Simulation summary

Calculations on the neutral tin vacancy in Sn$_2$SeTe (#166) (28 atoms per supercell, pure elements as reference) with PET-OMat-S (machine-learned potential) yield a ΔE$_f$ of 0.5 eV.
Calculations on a neutral Au vacancy in Au (Fm-3m) (27-atom cell, from the pure elements) with DFT (PBEsol) (remark: doubtful) yield a ΔE$_f$ of 0.6 eV. As measured, Au (Fm-3m) has a vacancy formation energy of 0.92 eV (by differential dilatometry).
Calculations on a neutral hydrogen interstitial defect in SiGe (#44) (32-atom supercell, Ge-rich conditions) with DFT-LDA (remark: doubtful: it includes the strain energy of another functional's geometry) yield a ΔE$_f$ of 0.8 eV.
With PBE+D3(BJ), we obtain for the neutral hafnium vacancy in ZrHfSe$_2$Te$_2$ (#156) (24 atoms per supercell, pure elements as reference) (remark: doubtful: the cell, or its vacuum, may be too small for this result) a ΔE$_f$ of 4.8 eV.
Calculations on the neutral antimony vacancy in Ge$_2$InSbTe$_5$ (#156) (36 atoms per supercell, pure elements as reference) with optB88-vdW (remark: doubtful: it includes the strain energy of another functional's geometry) yield a ΔE$_f$ of -0.1 eV.
With DFT (PBEsol), we obtain for a neutral Sn interstitial in AuSn2 (Fm-3m) (24-atom cell, Sn-rich) a ΔE$_f$ of 1.4 eV.
With DFT (PBE), we obtain for a neutral vanadium-on-silicon antisite defect in CoVSi (#216) (24 atoms per supercell, pure elements as reference) a ΔE$_f$ of 3.6 eV.
Calculations on a neutral N vacancy (site 2 of 2) in beta-Nb2N (P-31m) (27-atom cell, Nb-rich) with DFT (r2SCAN) (remark: doubtful: it includes the strain energy of another functional's geometry) yield a ΔE$_f$ of 0.8 eV.
Calculations on a neutral boron-on-phosphorus antisite defect in cubic BP (54-atom supercell, P-rich conditions) with PET-OMat-S (machine-learned potential) yield a ΔE$_f$ of 3.8 eV.
With DFT (PBE), we obtain for a neutral oxygen interstitial defect in 2H-WS$_2$ (#194) (24-atom supercell, S-rich conditions) (remark: doubtful: it includes the strain energy of another functional's geometry) a ΔE$_f$ of 0.4 eV.
Calculations on a neutral Ge vacancy (next to 4 Si) in Ge2Si (F222) (under -1% of biaxial strain in the (110) plane ({100} on the underlying cubic axes), 30-atom cell, Si-rich) with DFT-LDA (remark: doubtful: it includes the strain energy of another functional's geometry) yield a ΔE$_f$ of 3.3 eV.
Calculations on a neutral W vacancy in WTaO4 (P-421m) (24-atom cell, from the pure elements) with DFT (r2SCAN) yield a ΔE$_f$ of 0.1 eV.
Calculations on the neutral copper vacancy in CuAuO (#67) (24 atoms per supercell, pure elements as reference) with MACE-MPA-0 (machine-learned potential) (remark: doubtful: it relaxed to a cell whose proportions differ from the given one's by over 8%) yield a ΔE$_f$ of 0.2 eV.
With DFT (r2SCAN), we obtain for the neutral oxygen vacancy (next to 1 Zr) in TiZrPb$_2$O$_6$ (#25) (30 atoms per supercell, pure elements as reference) (remark: doubtful: it includes the strain energy of another functional's geometry) a ΔE$_f$ of 5.5 eV.
With MACE-MPA-0 (machine-learned potential), we obtain for a neutral monovacancy (site 2 of 2) in 4H-Ag (36 atoms per supercell, pure elements as reference) a ΔE$_f$ of 0.8 eV.
Calculations on a neutral germanium-on-silicon antisite defect (site 2 of 2) in GeSi$_3$O$_8$ (#5) (24 atoms per supercell, pure elements as reference) with revPBE+D3(BJ) (remark: doubtful: it includes the strain energy of another functional's geometry) yield a ΔE$_f$ of 3.5 eV.
With MACE-MPA-0 (machine-learned potential), we obtain for the neutral nickel vacancy (4-fold site) in Ni$_3$S$_4$ (#141) (28-atom supercell, Ni-rich conditions) a ΔE$_f$ of 1.2 eV.
With DFT (PBE), we obtain for a neutral boron interstitial defect in Nb$_3$CN$_2$ (#187) (24 atoms per supercell, pure elements as reference) a ΔE$_f$ of -1.2 eV.
With DFT (r2SCAN), we obtain for the neutral hydrogen vacancy in AcH$_2$ (#225) (48-atom supercell, H-rich conditions) a ΔE$_f$ of 1.5 eV.
Calculations on the neutral aluminum vacancy in Al$_2$Y (#227) (48-atom supercell, Y-rich conditions) with r2SCAN+D3(BJ)-ATM yield a ΔE$_f$ of 1.5 eV.
Calculations on a neutral In-on-Sc antisite in ScInAl2N4 (P3m1) (32-atom cell, from the pure elements) with DFT-LDA (remark: doubtful: it includes the strain energy of another functional's geometry) yield a ΔE$_f$ of 3.6 eV.
Calculations on the neutral silicon vacancy (site 6 of 7) in SnGe$_4$Si$_7$ (#1) (24 atoms per supercell, pure elements as reference) with DFT (r2SCAN) yield a ΔE$_f$ of 2.0 eV.
With BLYP, we obtain for a neutral lithium interstitial defect in Ga$_2$In$_3$As$_5$ (#8) (30 atoms per supercell, pure elements as reference) (remark: doubtful: it includes the strain energy of another functional's geometry) a ΔE$_f$ of 0.1 eV.
With DFT (r2SCAN), we obtain for the neutral platinum vacancy (site 2 of 2) in Ni$_2$Pt$_2$GeSi$_3$ (#6) (32 atoms per supercell, pure elements as reference) (remark: doubtful: it includes the strain energy of another functional's geometry) a ΔE$_f$ of 2.0 eV.
Calculations on the neutral silicon vacancy (site 4 of 5) in W$_4$GeSi$_7$ (#38) (36 atoms per supercell, pure elements as reference) with DFT (r2SCAN) yield a ΔE$_f$ of 2.5 eV.
With DFT (PBE), we obtain for the neutral nickel vacancy in NiCoSi$_4$ (#166) (24 atoms per supercell, pure elements as reference) (remark: doubtful: it includes the strain energy of another functional's geometry) a ΔE$_f$ of 2.4 eV.
Calculations on the neutral indium vacancy (site 1 of 4) in AlGa$_3$In$_4$N$_8$ (#8) (32 atoms per supercell, pure elements as reference) with DFT-LDA (remark: doubtful: it includes the strain energy of another functional's geometry) yield a ΔE$_f$ of 6.6 eV.
With LAK, we obtain for a neutral tungsten-on-silicon antisite defect in WSiC$_2$ (#186) (32 atoms per supercell, pure elements as reference) (remark: doubtful: it includes the strain energy of another functional's geometry) a ΔE$_f$ of 1.4 eV.
With PET-OMat-S (machine-learned potential), we obtain for the neutral nitrogen vacancy (next to 1 Al, 1 Ga and 4 Sc) in GaAlSc$_2$N$_4$ (#123) (32 atoms per supercell, pure elements as reference) a ΔE$_f$ of 2.7 eV.
With DFT (PBEsol), we obtain for the neutral oxygen vacancy in Al$_2$CoO$_4$ spinel (56 atoms per supercell, pure elements as reference) a ΔE$_f$ of 5.9 eV.
Calculations on a neutral Hf vacancy (next to 6 C) in Hf2CN (R-3m) (32-atom cell, from the pure elements) with DFT (r2SCAN) (remark: doubtful: it includes the strain energy of another functional's geometry) yield a ΔE$_f$ of 7.3 eV.
With DFT (PBEsol), we obtain for a neutral carbon interstitial defect in NbTi$_5$N$_6$ (#12) (36 atoms per supercell, pure elements as reference) a ΔE$_f$ of 5.4 eV.